Calculated properties

| crystal | space group | system | method | remark | result | measured |
|---|---|---|---|---|---|---|
| CoFe | Cmmm | - | PET-OMat-S (machine-learned potential) | - | energy relative to the R-3m structure -85.74 meV/atom | - |
| MoSeTe | Imm2 | ordered Imm2 structure with 65% unlike-atom pairs | BLYP | doubtful: it includes the strain energy of another functional's geometry | energy relative to the C2/m order 0.074 meV/atom | - |
| Cs₂LiSbI₆ | Fm3̄m | (001) in-plane biaxial strain of -0.75% | PBE+D4 | - | calculated band gap 1.64 eV | - |
| Hf₂Ti₂AlN₃ | P6₃/mmc | (0001) in-plane biaxial strain of +1% | r²SCAN | - | lattice constant a 3.132 Å; lattice constant c 23.81 Å; density 8.565 g/cm³; mean distance to the nearest neighbour 2.259 Å; shortest distance from Hf to its first shell of neighbours 2.203 Å; longest distance from Hf to its first shell of neighbours 2.266 Å | - |
| Fe5Pt3 | Im-3m | - | GGA-PBEsol | - | density of states within about 0.2 eV of the Fermi level 1.318 states/eV per atom; spin polarisation near the Fermi level -78.27 %; largest spin moment on one atom 2.905 μB | - |
| Co6MoSi6 | P6/mmm | - | r2SCAN+rVV10 | - | calculated band gap 0.00 eV | - |
| Pb₃CdTe₄ | Imma | - | LDA | doubtful: it includes the strain energy of another functional's geometry | energy relative to the P4/mmm order -5.536 meV/atom | - |
| CrTaO₄ | Cmmm | under biaxial strain of -3% in the (001) plane, other dimensions fixed | PBEsol+U | - | net moment 0.50 μB/atom | - |
| Er2Ni2In | P4/mbm | - | GGA-PBE | - | volume 19.4 Å³/atom | - |
| D022 NbAl3 | I4/mmm | +2.4% uniaxial strain along [001] | SevenNet-0 (machine-learned potential) | - | volume 16.3 Å³/atom | - |
| SiSe₂ | P2₁/c | - | PBEsol+D3(BJ) | - | calculated band gap 1.92 eV | SiSe2 (phase not stated): band gap 2.4 eV |
| ordered Ba₀.₅Sr₀.₅TiO₃ | P4/mmm | ε = +2.4% along [100], all other strain components zero | r²SCAN | - | calculated band gap 2.09 eV | Ba0.5Sr0.5TiO3 (alloy, Pm-3m): band gap 3.46 eV (film, optical absorption edge) |